Calculated properties

| compound | space group | system | theory | remark | result | expt. |
|---|---|---|---|---|---|---|
| AlAg2BSe4 | I-4 | - | r²SCAN+D3(BJ) | - | calculated VBM–CBM gap 1.79 eV | - |
| Ge2As2Te5 | P-3m1 | - | HSE06 | - | calculated VBM–CBM gap 0.51 eV | - |
| Cu2TlRbI4 | I222 | - | SevenNet-0 (machine-learned potential) | - | volume 44.3 Å^3/atom | - |
| Ti3Te | P6_3/mmc | - | HSE06 | - | electronic density of states near the Fermi level (within about 0.2 eV) 0.801 states/eV per atom | - |
| LiHSe | Cc | - | GGA-PBEsol | - | lowest zone-center optical phonon frequency (negative if imaginary) 74.01 cm-1 | - |
| Ti2TaSiC4 | P3m1 | - | GGA-PBEsol | - | stiffness matrix element C33 291.6 GPa; stiffness matrix element C44 39.53 GPa; Poisson's ratio νH in the Hill approximation 0.356; longitudinal wave velocity of the polycrystalline aggregate 6.808 km/s; transverse sound velocity vt of the polycrystalline aggregate 3.218 km/s; θD from the mean sound velocity 464.5 K | - |
| MgRb4P2 | R-3m | - | LDA | - | lowest zone-center optical phonon frequency (negative if imaginary) 36.55 cm-1 | - |
| PdF4 | Fdd2 | +2.4% biaxial strain in the (001) plane | GGA-PBEsol | without LO-TO splitting | top zone-centre optical mode 657 cm-1 | - |
| RbSrIrH6 | F-43m | on the lattice of CsSrIrH6 | AM05+SOC | - | calculated VBM–CBM gap 2.71 eV | - |
| Cu2Ni3Y | P6/mmm | - | r²SCAN+rVV10 | - | ΔHf -0.25 eV per atom | - |
| L12 Co3Ta | - | - | HSE06 | - | volume 11.5 Å^3/atom | volume 12.36 Å³/atom (diffraction) |
| La5Ag | P4/mmm | - | HSE06 | - | calculated VBM–CBM gap 0.00 eV | - |
| Al3ZnZr2 | P6_3/mmc | - | r²SCAN | - | theoretical density 5.260 g/cm^3; mean NN distance 2.759 Å; lattice constant a 5.297 Å; unit cell dimension c 8.541 Å; average distance from the Zr site to its 16 nearest neighbors 3.125 Å | - |
| ordered Rb0.5K0.5TlIn2Te2 | C2/m | - | GGA-PBEsol | - | electronic density of states near the Fermi level (within about 0.4 eV) 0.257 states/eV per atom | - |
| montroydite (mercury monoxide) | - | +1.12% shear deformation between [100] and [001] | rVV10 | without LO-TO splitting | top zone-centre optical mode 534 cm-1 | - |
| TiSi3C4 | Amm2 | - | PET-OMat-S (machine-learned potential) | - | GH 110.7 GPa; polycrystalline Young's modulus (Hill) 277.5 GPa; Poisson's ratio νH in the Hill approximation 0.253; longitudinal wave velocity of the polycrystalline aggregate 10.04 km/s; transverse sound velocity vt of the polycrystalline aggregate 5.770 km/s; θD from the mean sound velocity 851.6 K | - |
| Ag3HF2 | P-3m1 | - | GGA-PBEsol | - | volume 12.4 Å^3/atom | - |
| Al3P2As | Pmm2 | - | HSE06 | - | calculated VBM–CBM gap 1.97 eV | - |
| NiPtSe4 | P2/m | at the lattice parameters of PtNiS4 | r²SCAN+D3(BJ) | without LO-TO splitting | top zone-centre optical mode 304 cm-1 | - |
| VTi2Si2 | P4/mbm | uniaxially strained by +0.5% along [110] | HISS | - | volume 14.1 Å^3/atom | - |
| Cu2BaAs2 | P4/nmm | - | HSE06 | - | electronic density of states near the Fermi level (within about 0.2 eV) 0.312 states/eV per atom | - |
| SnPb4Se2Te3 | R3m | - | GGA-PBEsol | - | volume 30.9 Å^3/atom | - |
| ZrMgNa2Se4 | P2/m | biaxially strained by +0.5% in the (010) plane | r²SCAN | - | E_strain 0.329 meV/atom; average in-plane stress (tensile positive) 0.454 GPa | - |
| Sr4PBiO | I4mm | - | r²SCAN | - | volume 29.4 Å^3/atom | - |